Formula & Space group & System & experiment & Method & Remark & Result \\
\hline
Ru2Ni2CuAl5 & P2/m & under uniaxial strain of -1.2% in the [001] direction & - & DFT (PBEsol) & - & density of states N(E) averaged over approximately E_F ± 0.2 eV 0.359 states/eV per atom; E_strain 1.132 meV atom⁻¹ \\
Ba3ZrTi2O9 & Cmmm & under uniaxial strain of +0.8% in the [100] direction & - & DFT (PBE) & doubtful: the result may have an error that comes from the set-up or the analysis & electron effective mass m* 0.65 m₀ \\
SrPbSn2O6 & I-42m & under uniaxial strain of -2% in the [001] direction & - & DFT (PBE) & - & computed minimum vertical band gap 1.729 eV \\
Mg2PdAg & P4/mmm & +3.6% isotropic strain within the (110) plane & - & DFT (PBE) & without LO-TO splitting & highest-frequency Γ mode without LO–TO splitting 251 cm-1 \\
GaAl3As3P & R3m & - & - & DFT (r2SCAN) & - & G_H 47.15 GPa; Hill-averaged Young's modulus 118.0 GPa; elastic tensor component C11 150.5 GPa; elastic tensor component C12 48.29 GPa; elastic tensor component C13 38.22 GPa \\
TiCoCuAl & Pmmm & at the lattice parameters of TiCoPtAl & - & revPBE & - & density of states N(E) averaged over approximately E_F ± 0.2 eV 0.967 states/eV per atom; ⟨v_F⟩ 2.661 10⁵ m/s; spin polarization near the Fermi level -10.39 %; largest atomic spin magnetic moment 0.804 Bohr magnetons \\
MoAg & Cmmm & - & - & MACE-MPA-0 (machine-learned potential) & - & bulk elastic modulus 183 GPa \\
Zr2InSe3 & P-3m1 & - & - & PET-OMat-S (machine-learned potential) & - & elastic tensor component C11 79.89 GPa; elastic tensor component C12 22.66 GPa; elastic tensor component C13 23.49 GPa; elastic tensor component C33 29.00 GPa; elastic tensor component C44 -0.40 GPa \\
Ba2Bi2O5 & P21/c & +1.2% isotropic strain within the (001) plane & - & DFT (PBE) & - & volume per atom 20 A^3/atom \\
InSn & P63/mmc & -0.5% biaxial strain in the (11-20) plane & - & PBE+D3(BJ) & - & wavenumber of the lowest-lying optical phonon at the Brillouin zone centre (negative if imaginary) 73.70 cm-1 \\
6H-SiC & P63mc & P63mc starting geometry & - & DFT (PBEsol) & doubtful: it includes the strain energy of another functional's geometry & relative total energy (Cm phase taken as zero) -608.7 meV atom⁻¹ \\
TaSe2 & P63/mmc & at the lattice parameters of TaS2 & - & DFT-LDA & - & density of states N(E) averaged over approximately E_F ± 0.2 eV 0.617 states/eV per atom \\
WMoS2Se2 & P3m1 & +1.5% isotropic strain within the (0001) plane & WMoS2Se2 (alloy, P63/mmc): optical gap 1.74 eV (nanostructure, UV-Vis absorbance) & PBE0 & - & computed VBM–CBM gap 1.7 eV \\
ZrPtS4 & C2/m & - & - & PBE+D3(BJ) & - & volume per atom 20 A^3/atom \\
RuNi3SiGe3 & Pm & - & - & DFT (PBEsol) & - & ΔE_f -0.4 eV atom⁻¹ \\
WZ AlAs & - & - & AlAs (F-43m): volume 22.67 Å³/atom (diffraction) & DFT (PBEsol) & - & volume per atom 23 A^3/atom \\
γ-TiH & P42/mmc & - & - & SevenNet-l3i5 (machine-learned potential) & - & ΔE_f -0.4 eV atom⁻¹ \\
HfSe2 & Pca21 & - & - & PET-MAD-S 1.6 (machine-learned potential) & doubtful: it includes the strain energy of another functional's geometry & ΔE_f -1.4 eV atom⁻¹ \\
CsInMn2F10 & Pmma & - & - & DFT (r2SCAN) & - & largest atomic spin magnetic moment 3.880 Bohr magnetons \\
Ni2FeClBr5 & P3m1 & - & - & DFT-LDA & - & magnetic moment 0.9 μB/atom \\
Mg2SiGeO6 & R3 & +0.5% biaxial strain in the (0001) plane & - & MACE-MPA-0+D3(BJ) (machine-learned potential) & - & volume per atom 9 A^3/atom \\
B2 NiAl & Pm-3m & under uniaxial strain of +1% in the [111] direction & - & DFT-LDA & - & density of states N(E) averaged over approximately E_F ± 0.2 eV 0.396 states/eV per atom; ⟨v_F⟩ 7.230 10⁵ m/s; E_strain 1.280 meV atom⁻¹; axial stress under uniaxial loading (tensile positive) 3.546 GPa \\
Lu2TaNbO8 & P2 & +2.4% biaxial strain in the (010) plane & - & MACE-MPA-0 (machine-learned potential) & - & E_strain 11.97 meV atom⁻¹; average in-plane normal stress (+ tensile, − compressive) 6.233 GPa \\
Ba2ZrNbO6 & P4/mmm & P4mm starting geometry & - & MACE-MPA-0 (machine-learned potential) & - & relative total energy (P4/mmm phase taken as zero) 0.00 meV atom⁻¹ \\
1T-PtSe2 & P-3m1 & - & - & vdW-DF-cx & without LO-TO splitting & highest-frequency Γ mode without LO–TO splitting 221 cm-1 \\
cubic HfO2 & - & at a pressure of 6 GPa & HfO2 (phase not stated): band gap 5.6 eV (approximate, gate dielectric) & GW (G₀W₀@PBEsol) & - & computed VBM–CBM gap 5.4 eV \\
RePt9 & P-6m2 & at 6 GPa & - & DFT-LDA & - & relative change in volume ΔV/V_0 -1.868 % \\
Nb7Fe6 & R-3m & - & - & DFT (r2SCAN) & - & magnetic moment 0.7 μB/atom \\
Cd4Te3Se & P-43m & - & - & PET-OMAD-S (machine-learned potential) & - & wavenumber of the lowest-lying optical phonon at the Brillouin zone centre (negative if imaginary) 32.16 cm-1 \\
wurtzite MgSe & - & - & MgSe (zinc blende, F-43m): band gap 4.05 eV (300 K) & hybrid DFT (HSE06) & - & computed VBM–CBM gap 3.7 eV \\
KLaV2O6 & P4/mmm & - & - & MACE-MPA-0 (machine-learned potential) & - & elastic tensor component C44 82.95 GPa \\
V6GaAl5 & C2/m & - & - & DFT (PBEsol) & - & ⟨d⟩ from the V site to its 12 NNs 2.698 Å \\